Computed values

crystal & space group & system & theory & remark & result & experiment \\
\hline
MgCdTe2 & P-4m2 & at 1 GPa & M05 & - & calculated smallest direct gap 3.481 eV & - \\
Cu2CaCl4 & P-42m & - & GFN1-xTB (tight binding) & - & calculated smallest direct gap 2.668 eV & - \\
ScSrF$_5$ & P$\bar{1}$, no. 2 & - & evGW0@PBEsol & - & calculated smallest direct gap 11.12 eV & - \\
beta-Lu$_2$Si$_2$O$_7$ & - & - & r2SCAN+D4 & - & calculated smallest direct gap 5.310 eV & optical gap = 7.15 eV (10 K, exciton peak in synchrotron VUV luminescence excitation) \\
ordered In$_{0.5}$Ga$_{0.5}$S$_{0.75}$Se$_{0.25}$ & Cm, no. 8 & +3% (100) biaxial strain & r2SCAN & - & calculated smallest direct gap 0.780 eV & - \\
CdBa$_2$F$_6$ & P$\bar{3}$m1, no. 164 & - & WC & - & calculated smallest direct gap 5.028 eV & - \\
Y$_2$SeH$_4$ & R$\bar{3}$m, no. 166 & - & HSEsol & - & calculated smallest direct gap 2.039 eV; hole mass (harmonic mean over directions) 0.134 m_e; shear modulus (Hill average) 66.49 GPa; Young's modulus (Hill average) 160.4 GPa; elastic constant C11 202.0 GPa; elastic constant C12 48.68 GPa & - \\
SnPbLa$_2$O$_6$ & R$\bar{3}$, no. 148 & - & TM & - & calculated smallest direct gap 2.799 eV & - \\
Be$_6$S$_5$O & P31m, no. 157 & +0.8% (0001) biaxial strain & PBEsol & - & calculated smallest direct gap 3.654 eV & - \\
Al$_2$MgO$_4$ spinel & - & uniaxial strain ∥ [111]: +1.2% & PBEsol & - & calculated smallest direct gap 5.105 eV & - \\
Cu3AsS4 & P-43m & +3% biaxial strain in the (111) plane, other dimensions held & HSE06 & doubtful & calculated smallest direct gap 0.757 eV & unstrained Cu3AsS4 (Pmn21): smallest direct gap = 1.44 eV (optical and photocurrent spectra) \\
Rb$_2$O & P4$_2$/mnm, no. 136 & - & HSE06 & - & calculated smallest direct gap 1.494 eV & - \\